First-principles data

| Compound | Space group | System | expt. | Functional | Remark | Result |
|---|---|---|---|---|---|---|
| RbKSe | #131 | - | - | evGW0@PBEsol | - | calculated bandgap 3.52 eV |
| SrCa2PbTeSe3 | #6 | - | - | PBEsol | - | formation energy -1.56 eV atom⁻¹ |
| LuMoN3 | Ama2 | - | - | r2SCAN | - | electron effective mass m* 1.04 m₀ |
| WMo2Se2Te4 | #156 | biaxially strained by -1% in the (0001) plane | - | optB88-vdW | - | calculated lowest direct bandgap 0.519 eV |
| MgHfGeO5 | #36 | - | - | TM | - | enthalpy of mixing ΔH_mix from the Cmcm end members MgGe2O5 and MgHf2O5 34.60 meV per atom |
| VInSbF6 | #143 | +2% biaxial strain parallel to (0001), zero out-of-plane strain | - | PBEsol+U+SOC | - | magnetization M 0.33 Bohr magnetons per atom |
| Nb4S5Se3 | #156 | - | - | HSE06+D3(BJ) | - | elastic stiffness constant C33 72.91 GPa; elastic stiffness constant C44 8.17 GPa; Hill-averaged Poisson ratio 0.302 |
| Sn3Zn3Te5Se | #8 | - | - | SCAN0 | - | calculated bandgap 1.22 eV |
| SnGe3C8 | #156 | - | - | PBEsol | - | compression modulus 192 GPa |
| RbLiCdSeS | C2221 | - | - | PET-OMAD-S (machine-learned potential) | - | volume per atom 24.9 Å3/atom |
| In3C2 | #166 | - | - | r2SCAN | - | volume per atom 16.1 Å3/atom |
| CdInAsS | #160 | - | - | PBEsol | - | formation energy -0.39 eV atom⁻¹ |
| CdSiO3 | #148 | - | - | PBEsol | - | lowest zone-center optical phonon frequency (negative if imaginary) 119.1 cm-1; isotropic average of the lattice thermal conductivity tensor at 300 K 9.357 W/(m·K); κL perpendicular to c at 300 K 10.21 W/(m·K); κL,c(300 K) 7.659 W/(m·K); mean κ_lat of the monoisotopic crystal at T = 300 K 9.501 W/(m·K) |
| Mg2CdZnTe2Se2 | Pmm2 | - | - | PBEsol | - | directional harmonic mean hole mass ⟨1/mh*⟩⁻¹ 0.301 m₀; isotropic shear modulus μ (Hill approximation) 15.63 GPa; isotropic Young's modulus in the Voigt–Reuss–Hill (VRH) scheme 42.05 GPa; frequency of the highest optical mode at Γ in the computed cell 272.1 cm-1; enthalpy of mixing ΔH_mix from the Pmm2 end members Mg2CdZnTe4 and Mg2CdZnSe4 18.18 meV per atom; Hill-averaged Poisson ratio 0.345 |
| HfO2 | #137 | [001] axis strained uniaxially by +3% | unstrained HfO2 (P21/c): highest zone-centre phonon 773 cm⁻¹ (Raman scattering) | r2SCAN | without LO-TO splitting | highest-frequency Γ mode without LO–TO splitting 690 cm-1 |
| YSc2AlN4 | #166 | 6 GPa | - | r2SCAN | without LO-TO splitting | highest-frequency Γ mode without LO–TO splitting 706 cm-1 |
| SrTiO3 | #148 | - | SrTiO3 (cubic perovskite, Pm-3m): highest zone-centre phonon 546.1 cm⁻¹ (single crystal, 300 K, FTIR reflectivity) | SOGGA | without LO-TO splitting | highest-frequency Γ mode without LO–TO splitting 690 cm-1 |
| Li2TlSbO4 | #121 | cell parameters taken from Li2TlAsO4 | - | GAM | - | static εr 11.4 |
| Mg3Pt6CoNi2 | C2/m | - | - | PBEsol+SOC | doubtful | magnetization M 0.29 Bohr magnetons per atom |
| SnGeSeTe | #160 | biaxially strained by +3% in the (0001) plane | - | r2SCAN | - | lattice parameter a 4.331 Å; c lattice constant 21.33 Å; theoretical density 5.720 g/cm^3; avg. NN distance rNN 2.867 Å; shortest Sn nearest-neighbour distance 2.858 Å; first-shell Sn bond distance (max.) 2.858 Å |
| SbAl3BAs5 | #160 | - | - | SCAN | - | calculated bandgap 0.00 eV |
| RbSrIrH6 | #216 | - | - | RPA@r²SCAN | - | formation energy -0.52 eV atom⁻¹ |
| stannite Cu2CdSnTe4 | - | [001] axis strained uniaxially by -0.8% | - | HSE06 | - | calculated bandgap 0.75 eV |
| H2Sb2ZrO6 | #164 | - | - | HSE06+D3 | - | lowest zone-center optical phonon frequency (negative if imaginary) -91.58 cm-1 |